{"formula": "ClF₆S₂Sb", "sg": "Cm, No. 8", "xc": "PET-MAD, harmonic (on a structure that the potential relaxed and DFT didn't)", "frequency of the softest zone-centre optic mode with a machine-learning interatomic potential (negative when imaginary) [cm-1]": -99, "maximum phonon frequency at Γ from a machine-learned interatomic potential (no NAC) [cm-1]": 782, "minimum phonon frequency over cell-doubling q-points with a machine-learned interatomic potential (negative values denote imaginary frequencies) [cm-1]": -101, "largest imaginary phonon frequency from a machine-learning potential (given as negative, 0 if none) [cm-1]": -101, "upper limit of the phonon spectrum predicted by an ML potential [cm-1]": 789}
{"formula": "TaNF", "sg": "P63/mmc", "xc": "PET-OMat, harmonic, on a structure that the potential relaxed and DFT didn't", "frequency of the softest zone-centre optic mode with a machine-learning interatomic potential (negative when imaginary) [cm-1]": 53, "maximum phonon frequency at Γ from a machine-learned interatomic potential (no NAC) [cm-1]": 618, "minimum phonon frequency over cell-doubling q-points with a machine-learned interatomic potential (negative values denote imaginary frequencies) [cm-1]": -194, "largest imaginary phonon frequency from a machine-learning potential (given as negative, 0 if none) [cm-1]": -194, "upper limit of the phonon spectrum predicted by an ML potential [cm-1]": 635}
{"formula": "F₆FeMn", "sg": "C2/c, No. 15", "xc": "PET-OMat, harmonic (on a structure that the potential relaxed and DFT didn't)", "frequency of the softest zone-centre optic mode with a machine-learning interatomic potential (negative when imaginary) [cm-1]": -262, "maximum phonon frequency at Γ from a machine-learned interatomic potential (no NAC) [cm-1]": 580, "minimum phonon frequency over cell-doubling q-points with a machine-learned interatomic potential (negative values denote imaginary frequencies) [cm-1]": -250, "largest imaginary phonon frequency from a machine-learning potential (given as negative, 0 if none) [cm-1]": -262, "upper limit of the phonon spectrum predicted by an ML potential [cm-1]": 642}
{"formula": "Ba₃Ir₂O₉", "sg": "R3̄m, No. 166", "xc": "PET-OMat, harmonic (on a structure that the potential relaxed and DFT didn't)", "frequency of the softest zone-centre optic mode with a machine-learning interatomic potential (negative when imaginary) [cm-1]": -37, "maximum phonon frequency at Γ from a machine-learned interatomic potential (no NAC) [cm-1]": 711, "minimum phonon frequency over cell-doubling q-points with a machine-learned interatomic potential (negative values denote imaginary frequencies) [cm-1]": -8, "largest imaginary phonon frequency from a machine-learning potential (given as negative, 0 if none) [cm-1]": -37, "upper limit of the phonon spectrum predicted by an ML potential [cm-1]": 714}
{"formula": "KTi4As5", "sg": "P-6m2", "xc": "PET-MAD, harmonic, on a structure that the potential relaxed and DFT didn't", "frequency of the softest zone-centre optic mode with a machine-learning interatomic potential (negative when imaginary) [cm-1]": 63, "maximum phonon frequency at Γ from a machine-learned interatomic potential (no NAC) [cm-1]": 290, "minimum phonon frequency over cell-doubling q-points with a machine-learned interatomic potential (negative values denote imaginary frequencies) [cm-1]": 25, "largest imaginary phonon frequency from a machine-learning potential (given as negative, 0 if none) [cm-1]": 0, "upper limit of the phonon spectrum predicted by an ML potential [cm-1]": 290, "average phonon frequency from a machine-learning interatomic potential [cm-1]": 179}
{"formula": "BaO₄SnSr", "sg": "Cmcm, No. 63", "xc": "a learned potential, harmonic, on a structure that the potential relaxed and DFT didn't", "frequency of the softest zone-centre optic mode with a machine-learning interatomic potential (negative when imaginary) [cm-1]": -40, "maximum phonon frequency at Γ from a machine-learned interatomic potential (no NAC) [cm-1]": 785, "minimum phonon frequency over cell-doubling q-points with a machine-learned interatomic potential (negative values denote imaginary frequencies) [cm-1]": -63, "largest imaginary phonon frequency from a machine-learning potential (given as negative, 0 if none) [cm-1]": -63, "upper limit of the phonon spectrum predicted by an ML potential [cm-1]": 786}
{"formula": "potassium tetrafluoroscandate", "sg": "Cmcm, No. 63", "xc": "PET-MAD, harmonic (on a structure that the potential relaxed and DFT didn't)", "frequency of the softest zone-centre optic mode with a machine-learning interatomic potential (negative when imaginary) [cm-1]": -13, "maximum phonon frequency at Γ from a machine-learned interatomic potential (no NAC) [cm-1]": 576, "minimum phonon frequency over cell-doubling q-points with a machine-learned interatomic potential (negative values denote imaginary frequencies) [cm-1]": -33, "largest imaginary phonon frequency from a machine-learning potential (given as negative, 0 if none) [cm-1]": -33, "upper limit of the phonon spectrum predicted by an ML potential [cm-1]": 626}
{"formula": "GeO₆Si₂", "sg": "I4̄2m, No. 121", "xc": "PET-MAD, harmonic (on a structure that the potential relaxed and DFT didn't)", "frequency of the softest zone-centre optic mode with a machine-learning interatomic potential (negative when imaginary) [cm-1]": 87, "maximum phonon frequency at Γ from a machine-learned interatomic potential (no NAC) [cm-1]": 1105, "minimum phonon frequency over cell-doubling q-points with a machine-learned interatomic potential (negative values denote imaginary frequencies) [cm-1]": 61, "largest imaginary phonon frequency from a machine-learning potential (given as negative, 0 if none) [cm-1]": 0, "upper limit of the phonon spectrum predicted by an ML potential [cm-1]": 1167, "average phonon frequency from a machine-learning interatomic potential [cm-1]": 510}
{"formula": "ordered Cs₀.₂Rb₀.₈F", "sg": "C2/m, No. 12", "xc": "PET-MAD, harmonic (on a structure that the potential relaxed and DFT didn't)", "frequency of the softest zone-centre optic mode with a machine-learning interatomic potential (negative when imaginary) [cm-1]": 33, "maximum phonon frequency at Γ from a machine-learned interatomic potential (no NAC) [cm-1]": 236, "minimum phonon frequency over cell-doubling q-points with a machine-learned interatomic potential (negative values denote imaginary frequencies) [cm-1]": 13, "largest imaginary phonon frequency from a machine-learning potential (given as negative, 0 if none) [cm-1]": 0, "upper limit of the phonon spectrum predicted by an ML potential [cm-1]": 264, "average phonon frequency from a machine-learning interatomic potential [cm-1]": 127}
{"formula": "spinel cobalt orthotitanate", "sg": "Fd3̄m, No. 227", "xc": "PET-OMat, harmonic, on a structure that the potential relaxed and DFT didn't", "frequency of the softest zone-centre optic mode with a machine-learning interatomic potential (negative when imaginary) [cm-1]": 135, "maximum phonon frequency at Γ from a machine-learned interatomic potential (no NAC) [cm-1]": 727, "minimum phonon frequency over cell-doubling q-points with a machine-learned interatomic potential (negative values denote imaginary frequencies) [cm-1]": 103, "largest imaginary phonon frequency from a machine-learning potential (given as negative, 0 if none) [cm-1]": 0, "upper limit of the phonon spectrum predicted by an ML potential [cm-1]": 753, "average phonon frequency from a machine-learning interatomic potential [cm-1]": 333, "measured": "Co2TiO4 (alloy, Fd-3m): highest zone-centre phonon = 701.8 cm⁻¹ (Raman)"}
{"formula": "AlCrCsF₇", "sg": "Cmcm, No. 63", "xc": "a learned potential, harmonic, on a structure that the potential relaxed and DFT didn't", "frequency of the softest zone-centre optic mode with a machine-learning interatomic potential (negative when imaginary) [cm-1]": 38, "maximum phonon frequency at Γ from a machine-learned interatomic potential (no NAC) [cm-1]": 715, "minimum phonon frequency over cell-doubling q-points with a machine-learned interatomic potential (negative values denote imaginary frequencies) [cm-1]": -88, "largest imaginary phonon frequency from a machine-learning potential (given as negative, 0 if none) [cm-1]": -88, "upper limit of the phonon spectrum predicted by an ML potential [cm-1]": 736}
{"formula": "sodium barium orthovanadate", "sg": "P1̄, No. 2", "xc": "a learned potential, harmonic, on a structure that the potential relaxed and DFT didn't", "frequency of the softest zone-centre optic mode with a machine-learning interatomic potential (negative when imaginary) [cm-1]": -29, "maximum phonon frequency at Γ from a machine-learned interatomic potential (no NAC) [cm-1]": 906, "minimum phonon frequency over cell-doubling q-points with a machine-learned interatomic potential (negative values denote imaginary frequencies) [cm-1]": -45, "largest imaginary phonon frequency from a machine-learning potential (given as negative, 0 if none) [cm-1]": -45, "upper limit of the phonon spectrum predicted by an ML potential [cm-1]": 970}
{"formula": "LaOSeTl", "sg": "P2₁/m, No. 11", "xc": "PET-MAD, harmonic (on a structure that the potential relaxed and DFT didn't)", "frequency of the softest zone-centre optic mode with a machine-learning interatomic potential (negative when imaginary) [cm-1]": 17, "maximum phonon frequency at Γ from a machine-learned interatomic potential (no NAC) [cm-1]": 484, "minimum phonon frequency over cell-doubling q-points with a machine-learned interatomic potential (negative values denote imaginary frequencies) [cm-1]": -14, "largest imaginary phonon frequency from a machine-learning potential (given as negative, 0 if none) [cm-1]": -14, "upper limit of the phonon spectrum predicted by an ML potential [cm-1]": 546}
{"formula": "Ba₄CoO₅", "sg": "P4/nmm, No. 129", "xc": "a learned potential, harmonic, on a structure that the potential relaxed and DFT didn't", "frequency of the softest zone-centre optic mode with a machine-learning interatomic potential (negative when imaginary) [cm-1]": 30, "maximum phonon frequency at Γ from a machine-learned interatomic potential (no NAC) [cm-1]": 527, "minimum phonon frequency over cell-doubling q-points with a machine-learned interatomic potential (negative values denote imaginary frequencies) [cm-1]": -147, "largest imaginary phonon frequency from a machine-learning potential (given as negative, 0 if none) [cm-1]": -147, "upper limit of the phonon spectrum predicted by an ML potential [cm-1]": 580}
{"formula": "Hf₄LaZn₈", "sg": "P6/mmm, No. 191", "case": "element: La", "xc": "a learned potential, harmonic, on a structure that the potential relaxed and DFT didn't", "frequency of the softest zone-centre optic mode with a machine-learning interatomic potential (negative when imaginary) [cm-1]": 36, "maximum phonon frequency at Γ from a machine-learned interatomic potential (no NAC) [cm-1]": 232, "minimum phonon frequency over cell-doubling q-points with a machine-learned interatomic potential (negative values denote imaginary frequencies) [cm-1]": 19, "largest imaginary phonon frequency from a machine-learning potential (given as negative, 0 if none) [cm-1]": 0, "upper limit of the phonon spectrum predicted by an ML potential [cm-1]": 232, "average phonon frequency from a machine-learning interatomic potential [cm-1]": 123}
{"formula": "rhodium oxyhydroxide", "sg": "Pmn2₁, No. 31", "xc": "PET-MAD, harmonic (on a structure that the potential relaxed and DFT didn't)", "frequency of the softest zone-centre optic mode with a machine-learning interatomic potential (negative when imaginary) [cm-1]": 119, "maximum phonon frequency at Γ from a machine-learned interatomic potential (no NAC) [cm-1]": 1509, "minimum phonon frequency over cell-doubling q-points with a machine-learned interatomic potential (negative values denote imaginary frequencies) [cm-1]": 56, "largest imaginary phonon frequency from a machine-learning potential (given as negative, 0 if none) [cm-1]": 0, "upper limit of the phonon spectrum predicted by an ML potential [cm-1]": 1556, "average phonon frequency from a machine-learning interatomic potential [cm-1]": 650}